Simulation summary

Ta5Sb4 (space group I4/m) | GGA-PBEsol | volume 20.5 Å³ per atom; vs expt.: volume 20.62 Å³/atom (293 K, diffraction)
rutile O2V (space group P42/mnm), (100)-oriented surface, d_slab = 4.5 Å | GGA-PBEsol | density of states within about 0.2 eV of the Fermi level 0.382 states/eV per atom | spin polarisation near the Fermi level 99.34 %
Ge2NiPt (space group Pmn21), (100)-oriented surface, d_slab = 3.6 Å | r²SCAN | surface energy 1.01 J/m²
AlMg14Zn (space group Amm2), neutral O at an interstitial site (O_i), 32-atom simulation cell | GGA-PBEsol | density of states within about 0.4 eV of the Fermi level 0.385 states/eV per atom
As2Ga3P (space group Imm2), (010)-oriented surface, d_slab = 5.9 Å | HSE06@PBE | computed smallest direct gap 1.470 eV
AsNb (space group I41md), (110)-oriented surface, d_slab = 8.5 Å | GGA-PBEsol | work function 4.09 eV
ordered Mo0.75W0.25S2 (space group Imm2) | rVV10 | computed widest gap near the Fermi level 0.842 eV | computed gap between filled and empty levels 0.842 eV
ordered Mg0.5Zn0.5O (space group Pmn21), (100)-oriented surface, d_slab = 8.2 Å | HSE06@PBE | ionization energy 7.21 eV
ZrTiS2Se2 (space group P-3m1), neutral H interstitial, 24-atom cell | PBE+D3(BJ) (remark: doubtful) | density of states within about 0.4 eV of the Fermi level 0.255 states/eV per atom
matlockite-type BrFPb, (100)-oriented surface, d_slab = 8.3 Å | GGA-PBEsol | electron affinity 3.19 eV
S (space group C2) | LDA (remark: doubtful: it relaxed to a cell whose proportions differ from the given one's by over 8%) | volume 20.7 Å³ per atom; vs expt.: S (Fddd): volume 25.76 Å³/atom (298 K, diffraction)
rammelsbergite (As2Ni), (100)-oriented surface, d_slab = 11.8 Å | GGA-PBEsol | mean distance to the nearest neighbour 2.291 Å | distance between the film's outermost nuclei 11.23 Å | shortest distance between two atoms 2.241 Å
CoTi, film with its surfaces parallel to the (110) planes, thickness of about 8 Å, with substitution of the outermost Ti by Ga | LDA | computed band gap 0.00 eV
BiFS2Sr (space group P4/nmm), two-dimensional structure, 1 layer thick | MACE-MPA-0+D3(BJ) (machine-learned potential) | cleavage energy 0.80 J/m²
α-F3Ga, neutral Cu at an interstitial site (Cu_i), 32-atom simulation cell | PBE+U (remark: doubtful) | net spin moment of the cell 0.073 μB | largest spin moment on one atom 0.004 μB
InAlPSb (space group R3m), (11-20) surface, 8.5 Å film | revTPSS | computed smallest direct gap 1.283 eV
ordered Ta0.5Nb0.5C (space group P-6m2), (11-20)-oriented surface, d_slab = 7.4 Å | GGA-PBE | density of states at the Fermi level 0.507 states/eV per atom
Mo3S4Se2 (space group P1) | LDA | hole mass (harmonic mean over directions) 0.735 m_e
ordered W0.5Mo0.5 (space group Cmmm), (010)-oriented surface, d_slab = 9.0 Å | LDA (remark: doubtful: it includes the strain energy of another functional's geometry) | surface energy 3.64 J/m²
ferroelectric orthorhombic HfO2, (100)-oriented surface, d_slab = 5.2 Å | GGA-PBEsol | ionization energy 7.44 eV
Br6CsRbSn (space group F-43m), (110)-oriented surface, d_slab = 15.7 Å | PBE+D3(BJ) | computed smallest direct gap 1.428 eV
CdSe, (10-10) film, about 11 Å thick | HSE | computed smallest direct gap 2.077 eV
ClOV (space group Pmmn), substitutional Co on the vanadium site (Co_V), 12.5% Co doping | rev-vdW-DF2 | density of states within about 0.4 eV of the Fermi level 0.722 states/eV per atom | spin polarisation near the Fermi level 80.23 % | net spin moment of the cell 15.55 μB | largest spin moment on one atom 2.348 μB
alpha-cristobalite GeO2 (space group P41212), (001) surface, 9.1 Å film | GGA-PBE | ionization energy 8.09 eV
ordered Al0.5Ga0.5As (space group Cm) | LDA | lattice constant a 6.881 Å | lattice constant b 11.91 Å | lattice constant c 6.542 Å | density 4.580 g/cm³ | mean distance to the nearest neighbour 2.436 Å | β of the conventional cell 90.00 °
GeTe4Zr (space group Cmc21), two-dimensional structure, 2L | vdW-DF2 | electron affinity 4.33 eV
ordered InP0.25As0.5Sb0.25 (space group Pmm2), neutral vacant Sb site (Va_Sb), 32-atom simulation cell | PBEsol+D3(BJ) (remark: doubtful) | net spin moment of the cell 0.912 μB
ordered InSb0.5As0.5 (space group P-4m2), neutral As self-interstitial (As_i), 32 atoms per supercell, pure elements as reference | LDA (remark: doubtful: it includes the strain energy of another functional's geometry) | formation energy 1.53 eV
Nb2O8ScY (space group P2) | SevenNet-0 (machine-learned potential) | elastic Debye temperature 411.7 K
AlB2 (space group P6/mmm), (11-20)-oriented surface, d_slab = 9.0 Å | rSCAN (remark: doubtful: it includes the strain energy of another functional's geometry) | surface energy 2.16 J/m²
ordered W0.5Mo0.5Si2 (space group C2/m), (100)-oriented surface, d_slab = 3.9 Å | GGA-PBEsol | work function 4.50 eV
O2Si, film with its surfaces parallel to the (0001) planes, thickness of about 7 Å, with substitution of the outermost O by S | r²SCAN | electron affinity 4.15 eV